First-principles data

CsNaPH [#156], at 3 GPa; PBEsol+D4; V/N 22.2 A^3/atom
La2Ag3AuSi4 [#21]; BEEF-vdW; electronic density of states near the Fermi level (within about 0.2 eV) 0.270 states/eV per atom
RbYS2 [P-3m1], on the lattice of RbScS2; r2SCAN; average nearest-neighbor distance ⟨dNN⟩ 2.826 Å; average of the 6 shortest interatomic distances from the Y site 2.698 Å
Na2AcYTe4 [#10]; r2SCAN; average high-frequency dielectric constant 6.135; polarization-averaged long-wavelength refractive index 2.477
Ti6N2O [#162]; SevenNet-0 (machine-learned potential); E_form -1.49 eV atom⁻¹
Ga5PAs3Sb [R3m], +2.25% uniaxial strain along [11-20]; N12; lowest optical-branch frequency at the BZ center (negative for an imaginary mode) 39.93 cm⁻¹
15R-ZnS [R3m], +1.2% uniaxial strain along [11-20]; r2SCAN; lowest optical-branch frequency at the BZ center (negative for an imaginary mode) 49.18 cm⁻¹; average high-frequency dielectric constant 5.391; polarization-averaged long-wavelength refractive index 2.322 [experiment: unstrained ZnS (phase not stated): electronic permittivity = 5.07 (300 K), refractive index = 2.356 (298 K)]
antiperovskite Co3CuN; RPA@PBEsol (remark: doubtful: it includes the strain energy of another functional's geometry); E_form 0.10 eV atom⁻¹
GaAlB2N4 [Amm2], -1.5% biaxial strain in the (001) plane; PET-OMat-S (machine-learned potential) (remark: without LO-TO splitting); highest optical phonon frequency at Γ 938 cm⁻¹
ZrAg5 [#65]; HSE06; electronic density of states near the Fermi level (within about 0.2 eV) 0.552 states/eV per atom
MgMn2Zn4O7 [#160]; MACE-MPA-0 (machine-learned potential) (remark: not the ground state); lowest optical-branch frequency at the BZ center (negative for an imaginary mode) 36.23 cm⁻¹
Ag2HgGeS2Te2 [#5]; r²SCANh; theoretical bandgap 0.73 eV
Ba2PdAuP2 [P-6m2], at 6 GPa; LDA (remark: doubtful: the average over energy may be far from the value at the Fermi level itself, and can even change the other way); electronic density of states near the Fermi level (within about 0.2 eV) 0.244 states/eV per atom
Ag2In [#63]; PBEsol; V/N 18.3 A^3/atom
PtGeSe [Pca21]; r2SCAN; volumetric mass density 10.33 g/cc; average nearest-neighbor distance ⟨dNN⟩ 2.468 Å; cell parameter a 6.053 Å; unit-cell parameter b 6.111 Å; unit-cell parameter c 6.025 Å; average of the 4 shortest interatomic distances from the Ge site 2.471 Å [experiment: density = 10.52 g/cm³ (orthorhombic, X-ray density), a = 6.015, b = 6.072, c = 5.992 Å (on the paper's own axes)]
D022 VPd3, under +4.5% shear between [100] and [001]; SevenNet-l3i5 (machine-learned potential); strain energy per atom 7.755 meV per atom; shearing stress 3.756 GPa
Fe2Co [P-3m1]; PBEsol+DMFT; maximum PM-phase persistent d-shell moment 2.277 μ_B; instantaneous d-shell moment (maximum over sites) 2.597 μ_B
Zn3MoO6 [#146], under biaxial strain of -1% in the (0001) plane; r2SCAN; V/N 10.6 A^3/atom
CaRh3InGe [#187]; PBEsol (remark: without LO-TO splitting); highest optical phonon frequency at Γ 277 cm⁻¹
MgGaNO [#29]; r2SCAN; E_form -1.68 eV atom⁻¹
Mg3Zn4Se7 [R3]; PBEsol; elastic stiffness coefficient c13 36.86 GPa; elastic stiffness coefficient c33 96.92 GPa; elastic stiffness coefficient c44 18.43 GPa; Poisson's ratio (Voigt–Reuss–Hill average) 0.334; longitudinal sound speed in the polycrystalline material 4.394 km/s; speed of sound (shear waves, polycrystal) 2.195 km/s
platinum ditelluride [#164]; r2SCAN; V/N 26.1 A^3/atom [experiment: volume = 24.43 Å³/atom (diffraction)]
ZnAl2SeTe3 [#1]; HSE06; theoretical lowest direct band-gap energy E_dir 2.524 eV
cesium dibromoiodide [#166]; PET-OMAD-S+D3(BJ) (machine-learned potential); E_form -1.35 eV atom⁻¹